At the GGA-PBEsol level, WMoO₆ (Cmmm, no. 65) shows a cell volume per atom of 15 Å³/atom.
According to SevenNet-l3i5 (machine-learned potential), BeZnO2 (Pmn21) (-3% biaxial strain in the (001) plane) has a cell volume per atom of 9 Å³/atom.
At the GFN1-xTB (tight binding) level, Bi2Se (P-3m1) (-2.4% biaxial strain in the (10-10) plane) shows a cell volume per atom of 28 Å³/atom.
According to SevenNet-l3i5 (machine-learned potential), SnZn₂Se₂Te (P3̄m1, no. 164) has a cell volume per atom of 23 Å³/atom.
According to MACE-MPA-0 (machine-learned potential), Mo₂Ru₂NiSi₄ (P3m1, no. 156) (remark: doubtful: it relaxed to a cell whose proportions differ from the given one's by over 8%) has a cell volume per atom of 16 Å³/atom.
At the GGA-PBEsol level, PbSnS2 (R-3m) shows a cell volume per atom of 25 Å³/atom.
At the GGA-PBEsol level, Si2CGe (R3m) shows a cell volume per atom of 16 Å³/atom.
At the GGA-PBE level, cubic lanthanum orthoferrite (Pm3̄m, no. 221) shows a cell volume per atom of 12 Å³/atom. Experimentally, LaFeO3 (Pnma) has a volume of 12.11 Å³/atom (diffraction).
At the GGA-PBEsol level, Cd₃S₂Se (P3m1, no. 156) shows a cell volume per atom of 26 Å³/atom.
According to GGA-PBEsol, SrCaRu2O6 (I-42m) (+1.5% uniaxial strain along [110]) has a cell volume per atom of 12 Å³/atom.
At the MACE-MPA-0 (machine-learned potential) level, LiBi2 (Cmcm) shows a cell volume per atom of 28 Å³/atom.
According to GFN1-xTB (tight binding), Sn (Ia-3) (+1% uniaxial strain along [001]) has a cell volume per atom of 30 Å³/atom. In experiments on unstrained Sn (I41/amd), the volume is 27.06 Å³/atom (298 K, diffraction).